- cubic Nb6TiPt (Pm-3): SG4 ΔH_f -0.22 eV per atom
- monoclinic BiRhI6 (C2), -0.75% [100] uniaxial strain: HSE06+D3(BJ) (remark: without LO-TO splitting) highest phonon wavenumber at q = 0 (without LO–TO splitting) 215 cm^-1
- CuGaSe2 (P-4m2): PBEsol mean atomic volume 21.5 A^3/atom [lab value: CuGaSe2 (I-42d): volume = 21.76 Å³/atom (293 K, diffraction)]
- trigonal Li2BaSrSb2 (P-3m1): PBEsol (remark: doubtful) low-frequency dielectric constant 26.8
- NaLiZrF6 (P312): PBEsol computed minimum vertical band gap 7.117 eV
- monoclinic MnReIr10 (C2/m): rev-vdW-DF2 (remark: doubtful: it includes the strain energy of another functional's geometry) mixing energy relative to MnIr5 and ReIr5 in the Cmmm structure -4.663 meV/atom
- tetragonal TiRuPtAl (P4mm): PET-OMAD-S (machine-learned potential) bulk modulus 203 GPa
- tetragonal Cu2InGaSe4 (I-4): r2SCAN+D3(BJ) mean atomic volume 24.3 A^3/atom